First-principles data

| crystal | space group | system | functional | remark | result | experiment |
|---|---|---|---|---|---|---|
| HfTi2RuO8 | Pmmm | Cr substituting for Ti (site 2 of 2), 1 in 6 | r²SCAN | not the ground state | unit-cell parameter a 3.049 Å; cell parameter along the b axis 6.585 Å; c lattice constant 6.609 Å; ⟨dNN⟩ (dopant site, 6-fold coordination) 2.014 Å; change in average atomic volume -0.028 % | - |
| orthorhombic In2Al3PAs4 | Imm2 | - | r²SCAN | - | unit-cell parameter a 4.095 Å; cell parameter along the b axis 4.106 Å; c lattice constant 29.04 Å | - |
| grattarolaite (Fe3PO7) | - | - | GGA-PBEsol | not the ground state | unit-cell parameter a 8.044 Å; c lattice constant 6.923 Å | a = 8.004, c = 6.86 Å (powder, 295 K, synchrotron X-ray diffraction) |
| monoclinic In7AlAs5Sb3 | Pm | phosphorus replacing antimony (site 1 of 3), 1 in 6 | r²SCAN | - | unit-cell parameter a 7.585 Å; cell parameter along the b axis 4.370 Å; c lattice constant 14.49 Å; ⟨dNN⟩ (dopant site, 4-fold coordination) 2.571 Å; change in average atomic volume -1.994 % | - |
| orthorhombic ordered In0.5Al0.5S | Pnma | - | r2SCAN+rVV10 | - | unit-cell parameter a 7.885 Å; cell parameter along the b axis 3.705 Å; c lattice constant 13.01 Å | - |
| hexagonal Sc5Sn3 | P63/mcm | germanium replacing tin, 1 in 12 | r²SCAN | - | unit-cell parameter a 8.385 Å; c lattice constant 6.081 Å; ⟨dNN⟩ (dopant site, 11-fold coordination) 3.085 Å; change in average atomic volume -1.150 % | - |
| In3GaP4 | P-4m2 | - | r²SCAN | - | unit-cell parameter a 4.089 Å; c lattice constant 11.63 Å | - |
| keatite (SiO2) | P43212 | aluminum replacing silicon (site 1 of 2), 1 in 12 | r²SCAN | - | unit-cell parameter a 7.540 Å; c lattice constant 8.701 Å; ⟨dNN⟩ (dopant site, 4-fold coordination) 1.732 Å; change in average atomic volume -1.157 % | - |